Simulation summary

r2SCAN meta-GGA gives theta-Fe₄Al₁₃ a spin moment of Fe of 1.00 μB.
DFT (PBEsol) gives spinel zinc gallium oxide (Fd3̄m, cubic) a theoretical least direct gap of 2.70 eV.
G₀W₀@HSE06 gives Sn₂Ta₂O₇ (tin tantalum oxide) (Fd3̄m, cubic) (with r2SCAN cell and atomic positions) a theoretical band gap of 2.82 eV.
r2SCAN meta-GGA predicts that CsCl-type TiOs has a cohesive energy of 7.21 eV per atom.
r2SCAN meta-GGA gives monoclinic gallium monotelluride (C2/m, monoclinic) (geometry optimized at the r²SCAN-D4 level) (remark: of the electrons alone, at long wavelengths) a refractive index of 2.91 and a birefringence of 0.392.
r2SCANh predicts that YNiSi₃ (yttrium nickel silicide) (Cmmm, orthorhombic) has a lattice constant a of 3.916 Å, a lattice constant b of 20.892 Å and a lattice constant c of 3.946 Å. Measurements on it find a = 3.93, b = 21.021, c = 3.96 Å (single crystal, single-crystal X-ray diffraction, on the paper's own axes).
revTPSS gives alpha-tristrontium phosphate an isotropic shear modulus of 48.4 GPa, an isotropic Young's modulus of 123 GPa, an isotropic Poisson's ratio of 0.273, an elastic constant C11 of 152 GPa, an elastic constant C12 of 59.9 GPa and an elastic constant C13 of 50.8 GPa.
HSE06+D3 gives chalcopyrite copper indium selenide a formation energy of -0.54 eV/atom. Measurements on it find a formation enthalpy of -200 kJ/mol.